{"compound": "orthorhombic CaLaAgSeTe2", "space_group": "Cmcm", "method": "r2SCAN", "remark": "without LO-TO splitting", "highest phonon wavenumber at q = 0 (without LO–TO splitting) [cm-1]": 160}
{"compound": "trigonal InAlWO6", "space_group": "P-31c", "system": "biaxial ε∥ = +3%, (0001) plane", "method": "r2SCAN+D3(BJ)-ATM", "remark": "without LO-TO splitting", "highest phonon wavenumber at q = 0 (without LO–TO splitting) [cm-1]": 802}
{"compound": "rhombohedral ordered Sr2PBr0.5I0.5", "space_group": "R-3m", "method": "PET-OMat-S (machine-learned potential)", "remark": "without LO-TO splitting", "highest phonon wavenumber at q = 0 (without LO–TO splitting) [cm-1]": 260}
{"compound": "trigonal HfTaNbC3", "space_group": "P-3m1", "method": "HSE06", "remark": "without LO-TO splitting", "highest phonon wavenumber at q = 0 (without LO–TO splitting) [cm-1]": 720}
{"compound": "rhombohedral Bi2Te3", "space_group": "R-3m", "system": "-3% uniaxial strain along [11-20]", "lab value": "unstrained Bi2Te3 (rhombohedral, R-3m): highest zone-centre phonon 133 cm⁻¹ (300 K, Raman)", "method": "GFN1-xTB (tight binding)", "remark": "without LO-TO splitting", "highest phonon wavenumber at q = 0 (without LO–TO splitting) [cm-1]": 179}
{"compound": "rhombohedral Ta2MoN3", "space_group": "R32", "system": "+2% [0001] uniaxial strain", "method": "HISS", "remark": "without LO-TO splitting", "highest phonon wavenumber at q = 0 (without LO–TO splitting) [cm-1]": 611}
{"compound": "tetragonal ordered MgS0.2Se0.8", "space_group": "I4/mmm", "system": "+1.5% (001) biaxial strain, out-of-plane dimension fixed", "method": "r2SCAN", "remark": "without LO-TO splitting", "highest phonon wavenumber at q = 0 (without LO–TO splitting) [cm-1]": 327}
{"compound": "CaAsN", "space_group": "P21/m", "method": "r2SCAN", "remark": "without LO-TO splitting", "highest phonon wavenumber at q = 0 (without LO–TO splitting) [cm-1]": 758}